Calculated properties

Crystal & Symmetry & Case & Theory & Result & lab value \\
\hline
AgFeO2 (silver ferrite) & #194 & magnetic ordering: 90° spiral & DFT-PBEsol & largest spin moment on one atom 1.074 μB; energy relative to the parallel start 8.925 meV per Fe atom & - \\
Sr4SnS5 & I4/m & - & hybrid DFT (HSE06) & formation energy -1.90 eV per atom & - \\
InNbF8 & #38 & - & rev-vdW-DF2 & formation energy -2.88 eV per atom & - \\
PtPd3Ni4 & #8 & spin-unpolarized & DFT (r2SCAN) & density of states within about 0.4 eV of the Fermi level 1.958 states/eV per atom & - \\
MgZrRhIn & #216 & - & hybrid DFT (HSE06) & mean electron effective mass 0.62 electron masses & - \\
CdSe & Fm-3m & -1.5% uniaxial strain along [001] & DFT-PBEsol & volume 22.0 Å³ per atom & unstrained CdSe (P63mc): volume = 28.05 Å³/atom (diffraction) \\
C10H8N6 & #4 & under 1.5 GPa pressure & rVV10 & volume 9.3 Å³ per atom & C10H8N6 (P21) at ambient pressure: volume = 10.59 Å³/atom (172 K, diffraction) \\
C10H24N2O4 & #12 & - & DFT (LDA) & mean electron effective mass 4.83 electron masses & - \\